Compound & Space group & Case & Method & Remark & Result & measured \\
\hline
trigonal BeS & P$\bar{3}$m1, No. 164 & - & B3PW91 & - & theoretical energy gap 4.94 eV & BeS (F-43m): band gap = 5.5 eV \\
CaPdRuSi2 & I-4m2 & - & WC & doubtful: it includes the strain energy of another functional's geometry & formation energy from the elements -0.79 eV per atom & - \\
stannite Cu₂HgSnTe₄ & - & +0.75% [110]/[001] shear strain & DFT-r2SCAN & - & E$_{strained}$ − E$_{unstrained}$ 0.150 meV per atom; shear stress 0.209 GPa & - \\
2H-Ag & - & (11$\bar{2}$0) plane strained biaxially by -2% & GFN1-xTB (tight binding) & - & E$_{strained}$ − E$_{unstrained}$ 5.595 meV per atom; half-trace of the in-plane stress tensor (compression negative) -1.960 GPa & - \\
tetragonal MgAu$_2$Al & P4/mmm, No. 123 & - & optB86b-vdW & - & density of electronic states g(E) within roughly 0.2 eV on either side of the Fermi level 0.263 states/eV per atom; mean carrier speed at the Fermi energy 12.22 10⁵ m/s & - \\
rhombohedral Sc$_2$PbTiO$_6$ & R3, No. 146 & (0001) plane strained biaxially by +3.6% & DFT-r2SCAN & without LO-TO splitting & highest Γ-point phonon frequency 639 cm^-1 & - \\
B2 RuHf & Pm-3m & - & DFT-r2SCAN & - & density of electronic states g(E) within roughly 0.4 eV on either side of the Fermi level 0.222 states/eV per atom; Voigt–Reuss–Hill shear modulus 109.5 GPa; modulus of elasticity (Hill average) 280.1 GPa; elastic stiffness coefficient c$_{11}$ 415.9 GPa; elastic stiffness coefficient c$_{12}$ 109.1 GPa; elastic stiffness coefficient c$_{44}$ 87.14 GPa & - \\
rhombohedral NaZnSeH & R$\bar{3}$m, No. 166 & (11$\bar{2}$0) plane strained biaxially by -0.75% & M06-SX & - & theoretical smallest direct gap 3.671 eV & - \\
trigonal TlGeGaF$_6$ & P3, No. 143 & - & WC & - & theoretical smallest direct gap 4.366 eV & - \\
trigonal Na$_3$In$_2$GaO$_6$ & P$\bar{3}$1m, No. 162 & ε_[0001] = +1%, uniaxial & evGW0@r²SCAN & - & theoretical energy gap 4.17 eV & - \\
trigonal Hf$_2$PtS$_4$Se$_2$ & P3m1, No. 156 & - & DFT (LDA) & - & harmonic average of the effective mass of holes over crystal directions 1.162 m_0 & - \\
WRu & Cmmm & on the lattice of TaRu & DFT-PBEsol & - & resistivity ρ at 300 K 20.9 μΩ cm & - \\
tetragonal ZrAu$_2$Zn & P4/mmm, No. 123 & - & DFT-PBEsol & - & average volume per atom 17.1 Å³ per atom & - \\
Ti4ZnCoN2 & Amm2 & - & DFT (LDA) & - & density of electronic states g(E) within roughly 0.2 eV on either side of the Fermi level 0.616 states/eV per atom & - \\
Pt4Au & I4/m & - & DFT-HSE06 & doubtful: it relaxed to a cell whose proportions differ from the given one's by over 8% & average volume per atom 15.6 Å³ per atom & - \\
hexagonal Mg$_2$ZnO$_3$ & P$\bar{6}$m2, No. 187 & (0001) plane strained biaxially by -1% & GW (G0W0@r²SCAN) & - & theoretical energy gap 4.21 eV & - \\
LaMn2Ga2 & I4/mmm & - & DFT-HSE06 & not the ground state & bulk modulus K 66 GPa & - \\
LiO & P-6m2 & - & WC & - & theoretical smallest direct gap 2.389 eV & LiO (P63/mmc): optical gap = 3.0 eV (powder, 295 K, UV/Vis diffuse reflectance) \\
cubic Li$_2$PtSn & F$\bar{4}$3m, No. 216 & - & DFT-r2SCAN & - & density of electronic states g(E) within roughly 0.2 eV on either side of the Fermi level 0.317 states/eV per atom; mean carrier speed at the Fermi energy 10.02 10⁵ m/s; ħω_p (directional average) 7.346 eV; mean ρ$_0$ × λ over crystal directions 9.339 10⁻¹⁶ Ω m² & - \\
rhombohedral ScInCO & R$\bar{3}$m, No. 166 & - & SevenNet-0 (machine-learned potential) & - & bulk modulus K 109 GPa & - \\
orthorhombic KNbO$_3$ & Amm2, No. 38 & (001) plane strained biaxially by -1.2% & DFT-r2SCAN & - & average volume per atom 12.8 Å³ per atom & unstrained KNbO3 (Amm2): volume = 12.94 Å³/atom (diffraction) \\
tetragonal Ca$_8$SnGeP$_2$ & I4/mmm, No. 139 & at 2 gigapascals & PET-OMat-S (machine-learned potential) & - & minimum optical phonon frequency ω$_{min}$ at the Γ point (imaginary modes negative) 81.60 cm^-1 & - \\
tetragonal Co$_3$Ir$_3$Ni$_2$Si$_4$ & I$\bar{4}$2m, No. 121 & - & DFT-PBEsol & - & density of electronic states g(E) within roughly 0.4 eV on either side of the Fermi level 0.877 states/eV per atom; Voigt–Reuss–Hill shear modulus 66.73 GPa; modulus of elasticity (Hill average) 181.8 GPa; highest zone-center phonon frequency of the computed cell 420.4 cm^-1; ΔH$_{mix}$ relative to Ir$_3$NiSi$_2$ (P$\bar{4}$m2) and Co$_3$NiSi$_2$ (P$\bar{4}$m2) 24.32 meV per atom; Hill-averaged Poisson ratio 0.362 & - \\
In2Al2AsSb3 & R3m & - & DFT-r2SCAN & - & average volume per atom 30.5 Å³ per atom & - \\
orthorhombic BaSeI & Immm, No. 71 & at the lattice parameters of BaTeI & r²SCAN0 & - & theoretical energy gap 3.90 eV & - \\
tetragonal CaZnGeH & P4/nmm, No. 129 & - & DFT-r2SCAN & - & formation energy from the elements -0.45 eV per atom & - \\
InAl5P6 & R3 & on the lattice of InGa5P6 & DFT-PBEsol & - & theoretical smallest direct gap 2.111 eV & - \\
tetragonal ZrAgGa$_2$ & P4/mmm, No. 123 & - & DFT-r2SCAN & without LO-TO splitting & highest Γ-point phonon frequency 222 cm^-1 & - \\
cubic Mn$_2$CoSn & F$\bar{4}$3m, No. 216 & - & optB88-vdW & - & theoretical energy gap 0.00 eV & - \\
SrMgZn2H4F4 & Cmmm & - & DFT-PBEsol & - & electron band mass 0.40 m_0 & - \\
Cu2Br3Cl & Pm & - & MACE-MPA-0 (machine-learned potential) & doubtful: it includes the strain energy of another functional's geometry & formation energy from the elements -0.49 eV per atom & - \\
rock-salt BaTe & - & - & DFT-PBEsol & - & longitudinal wave velocity of the polycrystalline aggregate 3.271 km s⁻¹; polycrystalline shear wave velocity 1.847 km s⁻¹; Θ$_D$ (elastic) 176.0 K & - \\